Simulation summary

cubic BaSrCaFeS6 (F-43m)
functional: vdW-DF-cx
mean density of states in a window of roughly ±0.2 eV centred on EF: 0.774 states/eV per atom
electron spin polarization in an energy window around EF: -43.98 %
largest atomic spin magnetic moment: 1.966 μ_B

rhombohedral SrMg2TeO6 (R-3), at p = 10 GPa
functional: LDA
cell volume per atom: 12 Å3/atom

rhombohedral Na3TeO3F3 (R3), at p = 6 GPa
functional: PBEsol
remark: without LO-TO splitting
highest Γ-point phonon frequency: 798 1/cm

3C-Ag
functional: LAK
cell volume per atom: 19 Å3/atom
measured: volume = 16.87 Å³/atom (diffraction)

rhombohedral Al5PBi2Sb2 (R3m)
functional: HISS
calculated Eg: 0.8 eV

K2TiTeO6 (Fm-3m)
functional: LDA+U
remark: without LO-TO splitting
highest Γ-point phonon frequency: 842 1/cm

tetragonal ordered MgGe0.5Si0.5N2 (I-4)
functional: MACE-MPA-0+D3(BJ) (machine-learned potential)
cell volume per atom: 11 Å3/atom

monoclinic Ba2La2O2S3 (C2/m)
functional: LDA
heat of formation: -2.8 eV atom⁻¹

monoclinic LaThN2I (P21/m), at p = 2 GPa
functional: PBEsol
calculated Eg: 1.9 eV

orthorhombic NbTaCr (Imma)
functional: PBEsol
Debye temperature ΘD from the average sound velocity: 348.7 K

MoGeO2 (R-3m), -3% uniaxial strain along [11-20], other dimensions held
functional: HSE12s
remark: doubtful
mean density of states in a window of roughly ±0.2 eV centred on EF: 0.269 states/eV per atom
E_strained − E_unstrained: 9.717 meV per atom

C5N4 (R3c), at 1.5 GPa
functional: MACE-MPA-0+D3(BJ) (machine-learned potential)
lowest zone-centre optic mode frequency (negative when imaginary): -29.92 1/cm

cubic MgLa3O (Pm-3m)
functional: HSE06
remark: doubtful
mean density of states in a window of roughly ±0.2 eV centred on EF: 0.540 states/eV per atom

Sr3SSe2 (Immm)
functional: PBEsol
cell volume per atom: 29 Å3/atom

orthorhombic ordered Ga0.75Al0.25Sb0.5P0.5 (Cmm2)
functional: PBEsol
cell volume per atom: 24 Å3/atom

orthorhombic Cu2GeS3 (Imm2), under uniaxial strain of +1.2% in the [001] direction
functional: CHGNet 0.3.0 (machine-learned potential)
remark: without LO-TO splitting
highest Γ-point phonon frequency: 290 1/cm

rhombohedral GaAl3BP5 (R3m), biaxially strained by +2% in the (0001) plane
functional: r2SCAN
remark: doubtful
mean clamped-ion dielectric constant: 8.564
directionally averaged long-wavelength refractive index: 2.926

CuSnGe2O6 (R3)
functional: rVV10
heat of formation: -1.4 eV atom⁻¹

cubic Nb3As (Pm-3n)
functional: HISS
remark: without LO-TO splitting
highest Γ-point phonon frequency: 294 1/cm

KRuF6 (P312)
functional: r2SCAN
remark: doubtful
conduction-band effective mass: 8.09 m_0

triclinic ordered ZrTa0.5Nb2.5S6 (P1)
functional: PBEsol
G_VRH: 43.86 GPa
Young's modulus (Voigt–Reuss–Hill average): 107.6 GPa
νH: 0.227
polycrystalline P-wave velocity: 5.021 km s⁻¹
transverse acoustic velocity vT in polycrystalline form: 2.983 km s⁻¹

tetragonal LaAgTe (P4/nmm)
functional: HSE06
remark: without LO-TO splitting
highest Γ-point phonon frequency: 141 1/cm

orthorhombic CsRb2MgBr5 (Immm), biaxially strained by -1.5% in the (100) plane
functional: r2SCAN
calculated minimum direct band gap: 4.524 eV

Pt4Si3Ge (Pm)
functional: PET-MAD-S 1.6 (machine-learned potential)
remark: without LO-TO splitting
highest Γ-point phonon frequency: 376 1/cm

cubic Mg6TiO8 (Fm-3m)
functional: PBEsol
remark: without LO-TO splitting
highest Γ-point phonon frequency: 650 1/cm

tetragonal LiCa2PO (P4/mmm)
functional: PBEsol
remark: without LO-TO splitting
highest Γ-point phonon frequency: 490 1/cm

Ca2ThS4 (Cmmm), -3% uniaxial strain along [001]
functional: MS-PBEl
E_strained − E_unstrained: 7.475 meV per atom
uniaxial stress (+ tensile, − compressive): -2.731 GPa

monoclinic Hg2MgZn3S6 (Cm)
functional: PBEsol
remark: without LO-TO splitting
highest Γ-point phonon frequency: 356 1/cm

GaCuO2 (C2/m)
functional: PBEsol
remark: doubtful: it relaxed to a cell whose proportions differ from the given one's by over 8%
cell volume per atom: 11 Å3/atom
measured: GaCuO2 (R-3m): volume = 11.32 Å³/atom (diffraction)

monoclinic ordered Ba0.25Sr0.75AuSb (C2/m)
functional: PBEsol
G_VRH: 29.72 GPa
Young's modulus (Voigt–Reuss–Hill average): 75.17 GPa
νH: 0.265
polycrystalline P-wave velocity: 3.347 km s⁻¹
transverse acoustic velocity vT in polycrystalline form: 1.894 km s⁻¹
Debye temperature ΘD from the average sound velocity: 206.6 K

KNa2Sc3Se6 (Cm)
functional: HSE06
calculated Eg: 2.3 eV

Mg5PdAl (P4/mmm)
functional: r2SCAN
mass per unit volume: 2.985 g/cm³
mean NN distance: 2.789 Å
length of lattice vector a: 4.489 Å
unit cell dimension c: 7.038 Å
average nearest-neighbor distance at the 12-coordinate Al site: 3.075 Å